Simulation summary

Crystal	Symmetry	System	experiment	Method	Remark	Result
RbBr (rubidium bromide)	Pm-3m, no. 221	-1% isotropic strain within the (001) plane	-	LDA	-	strain energy 0.994 meV per atom; direction-averaged in-plane stress σ_ip (positive for tension) -0.516 GPa
MgS (magnesium sulphide)	P63mc, no. 186	(0001) in-plane biaxial strain of +2%, no out-of-plane cell relaxation	-	LDA	-	hole effective mass m_h* harmonically averaged over directions 0.638 mₑ; strain energy 7.397 meV per atom; direction-averaged in-plane stress σ_ip (positive for tension) 2.549 GPa
In3PAs2	Imm2	-	-	PBE	doubtful	G_VRH 26.17 GPa; Hill Young's modulus E_H 67.16 GPa; Poisson's ratio (Hill) 0.283; hardness (Vickers, empirical estimate) 3.952 GPa; polycrystalline longitudinal sound velocity 4.139 km/s; polycrystalline shear wave velocity 2.277 km/s
awaruite (Ni3Fe)	-	-	saturation moment per atom = 1.183 μB (magnetic induction)	PW91	-	magnetic moment 1.18 μB per atom